First-principles data

At the PBE+D3(BJ) level, rock-salt LaAs [Fm-3m] (-3.6% biaxial strain in the (001) plane) shows a strain energy Es of 50.18 meV atom⁻¹ and a mean biaxial stress (tension positive) of -8.479 GPa.
At the GGA-PBEsol level, hexagonal Fe3Sn [P6_3/mmc, No. 194] (opposite spins on successive (0001) layers) shows a volumetric mass density of 9.116 g/cm^3 and a mean nearest-neighbour (NN) spacing of 2.479 Å.
According to GGA-PBE, rhombohedral Hg2BiBr [R-3m, No. 166] (P = 4 GPa) has a cell volume per atom of 28 Å3/atom.
According to PBE+D3(BJ), orthorhombic TaW2SnS8 [Pmm2, No. 25] has an E_form of -0.7 eV per atom.
At the rigid-ion Morse (force field) level, orthorhombic ordered Sn0.5Si0.5O2 [Pmn2_1, No. 31] (33% unlike-species pairs, Pm ordering) shows a total energy with respect to the Pmn21-ordered phase of 0.003 meV atom⁻¹.
According to GGA-PBEsol, rutile VO2 (uniaxial strain ε = -0.5% along [001]) has a mean transverse normal strain of 0.132 %.
At the DFT-LDA level, trigonal ScGe2SbS5 [P3m1, No. 156] shows a direction-averaged hole mass mh (harmonic mean) of 1.217 m₀.
At the rigid-ion Morse (force field) level, SrCaTi2O6 [P4mm] (+3.6% biaxial strain in the (001) plane) shows a cell volume per atom of 12 Å3/atom.
According to GGA-PBE, orthorhombic TiTaO4 [Cmmm, No. 65] has a density of states N(E) averaged over approximately EF ± 0.2 eV of 0.520 states/eV per atom, a spin polarization around the Fermi energy of 58.93 % and a maximum local spin moment of 0.509 Bohr magnetons.
According to DFT-LDA, Te [Cmmm] has a density of states N(E) averaged over approximately EF ± 0.4 eV of 0.581 states/eV per atom.
According to GGA-PBE, monoclinic Ge2SiN4 [Cc, No. 9] (-2.4% equibiaxial strain in (001)) has a theoretical minimum direct band gap of 3.145 eV.
According to GFN1-xTB (tight binding), orthorhombic PbRu3O8 [Cmmm, No. 65] (remark: without LO-TO splitting) has a highest-frequency Γ mode without LO–TO splitting of 525 cm⁻¹.
As measured, unstrained PbTiO3 (tetragonal perovskite, P4mm) has a highest zone-centre phonon of 626.8 cm⁻¹ (ceramic, 300 K, unpolarised Raman). At the DFT-LDA level, tetragonal PbTiO3 [P4mm, No. 99] (+1.2% equibiaxial strain in (100)) (remark: without LO-TO splitting) shows a highest-frequency Γ mode without LO–TO splitting of 627 cm⁻¹.
At the r²SCAN level, tetragonal Ti2CuAl [P4/mmm, No. 123] shows a theoretical VBM–CBM gap of 0.0 eV.
According to GGA-PBEsol, cubic LiTi2Te4 [Fd-3m, No. 227] has a theoretical VBM–CBM gap of 0.0 eV.
At the MS2 level, TaMo3SeTe7 [P3m1] (remark: doubtful) shows a density of states N(E) averaged over approximately EF ± 0.4 eV of 0.282 states/eV per atom.